Computed values

Crystal  Space group  Functional  Result  measured
RbBrF2  P6_3/mmc, hexagonal  HSE  calculated E_g^dir 4.60 eV; calculated band gap in the presence of spin-orbit coupling 4.45 eV; calculated smallest direct gap including spin–orbit coupling (SOC) 4.45 eV  -
Ge2SiAs3  C2/m, monoclinic  HSE  calculated E_g^dir 1.04 eV; calculated band gap in the presence of spin-orbit coupling 1.03 eV  -
RbNaCo2Cl8  P1  HSE  calculated E_g^dir 2.53 eV  -
Ba3EuPa2O9  C2, monoclinic  HSE  calculated E_g^dir 1.50 eV  -
Cs3Na2Br5  Immm, orthorhombic  HSE  calculated E_g^dir 5.38 eV; calculated band gap in the presence of spin-orbit coupling 5.22 eV; calculated smallest direct gap including spin–orbit coupling (SOC) 5.22 eV  -
NiPS3  C2/m  HSE  calculated E_g^dir 3.01 eV  optical gap = 1.8 eV (roughly, the onset of absorption above weak d–d peaks, between 10 and 400 K, by spectroscopic ellipsometry, on a single crystal)
C4H10O6Zn  C2/c  r2SCAN+rVV10  calculated E_g^dir 5.59 eV  -
CsCuZnSe2  Cmme, orthorhombic  HSE  calculated E_g^dir 3.26 eV; calculated band gap in the presence of spin-orbit coupling 3.02 eV  -